Calculated properties

1. L12 Ni<sub>3</sub>Sn, under uniaxial strain of -2.4% in the [001] direction: PET-OMat-S (machine-learned potential) volume per atom 12.8 A^3/atom; vs measured: unstrained Ni3Sn (Pm-3m): volume 13.03 Å³/atom (diffraction)
2. Al<sub>6</sub>Cu<sub>3</sub>Ru in P3m1, strained +3.6% in shear between [1-100] and [0001]: GAM DOS within ~0.2 eV of E<sub>F</sub> 0.218 states/eV per atom, strain energy 4.458 meV atom⁻¹, τ 2.549 GPa
3. Ag<sub>5</sub>Pd<sub>4</sub> in C2/m, (001) biaxial strain, ε = +0.75%: DFT-r2SCAN lattice parameter a 8.986 Å, unit-cell edge length b 4.069 Å, unit cell dimension c 8.449 Å, ρ 10.94 g/cm³, mean NN distance 2.808 Å, minimum first-shell distance around Ag 2.790 Å
4. Al<sub>6</sub>MnPb<sub>2</sub> in P-62m: r²SCAN+rVV10 volume per atom 19.5 A^3/atom
5. BaPb<sub>4</sub>Te<sub>5</sub> in Immm: sX-LDA calculated minimum direct band gap 1.465 eV
6. Mn<sub>2</sub>MoN in R3m: DFT-r2SCAN (remark: doubtful: it includes the strain energy of another functional's geometry) total energy with respect to the P-6m2 structure -70.05 meV atom⁻¹
7. Chevrel-phase NpMo6Se8 in R-3: DFT-PBEsol volume per atom 19.5 A^3/atom
8. NbTe<sub>8</sub>Ti<sub>2</sub>W in Pmm2: r²SCAN+rVV10 volume per atom 27.2 A^3/atom